When Zn4SSePo2 in I-42m (+3% uniaxial strain along [110]) is calculated with HSE, the theoretical band gap is 0.87 eV. When a sheet of Ge2SeTe (uniaxial ε = -1.5% along the shortest lattice translation) is calculated with HSE12s, the theoretical band gap is 0.75 eV. When BaAl2PbO6 in P21/c (at 2.5 GPa) is calculated with GGA-PBEsol, the theoretical band gap is 1.80 eV. We ran HSE on intermetallic NiRh7Pd2 in C2 and found that its theoretical band gap is 0.00 eV. We ran LDA on VBr3 in C2/m (no spin) and found that its theoretical band gap is 0.00 eV. When magnesium gallium fluoride (MgGaF5) in C2/c ((100) biaxial strain, ε = -2.4%) is calculated with HSE, the theoretical band gap is 7.99 eV. When C48H26N20 in P-1 (under 4.5 GPa pressure) is calculated with HSE06+D3(BJ) (remark: doubtful: the gap is so narrow that the bands may be crossed or inverted), the theoretical band gap is 0.13 eV. We ran HSE on Rb5AgO2Se in P4/mmm and found that its theoretical band gap is 2.44 eV. We ran r²SCAN on Si5S6 in C2/m (+0.8% uniaxial deformation along [100]) and found that its theoretical band gap is 0.00 eV. We ran r²SCAN+rVV10 on HfScIr2 in P42/mmc and found that its theoretical band gap is 0.00 eV. When Ga3Al3P2Sb4 in Cm is calculated with revM11, the theoretical band gap is 4.89 eV. When intermetallic Pd6AuCu in P4/mmm is calculated with HSE, the theoretical band gap is 0.00 eV. When α-tetrathiafulvalene (C6H4S4) in P21/c (at 8 GPa) is calculated with HLE17, the theoretical band gap is 1.24 eV. We ran LDA on intermetallic MnRhCoAl in P-43m and found that its theoretical band gap is 0.00 eV. We ran rVV10 on C18H12N2S2 in P-1 and found that its theoretical band gap is 0.38 eV. We ran SCAN+rVV10 on alpha-quartz SiO2 in P3221 and found that its theoretical band gap is 6.55 eV. In experiments on it, the band gap is 9.0 eV (quartz, approximate). When titanium vanadium oxide (TiVO4) in P212121 is calculated with HSE (remark: doubtful), the theoretical band gap is 2.29 eV. When zircon-type LuVO4 in I41/amd (-1% uniaxial deformation along [110]) is calculated with GGA-PBEsol, the theoretical band gap is 2.87 eV. In experiments on unstrained LuVO4 (I41/amd), the band gap is 3.79 eV (normal-incidence reflectance maximum). When alpha-Si3N4 is calculated with DD-r²SCANH, the theoretical band gap is 7.19 eV. In the lab, Si3N4 (P31c) shows an optical gap of 5.6 eV (powder, diffuse reflectance edge). When C4Te6 in P21/c is calculated with rVV10, the theoretical band gap is 0.30 eV. We ran DD-r²SCANH on cubic CaF2 (uniaxial ε_[111] = +1%, ε_⊥ = 0) and found that its theoretical band gap is 12.63 eV. Experiment gives unstrained CaF2 (Fm-3m) a band gap of 12.1 eV. When intermetallic MnFe3Co3Pt in Pmm2 (under biaxial strain of +2.4% in the (010) plane, other dimensions fixed) is calculated with GGA-PBEsol, the theoretical band gap is 0.00 eV. When vanadium gallium sulfide (V2GaS4) in I41/amd (+2% uniaxial deformation along [110]) is calculated with r²SCAN, the theoretical band gap is 0.00 eV. When zirconium molybdenum nitride (Zr4MoN4) in I4/m is calculated with SCAN, the theoretical band gap is 0.00 eV.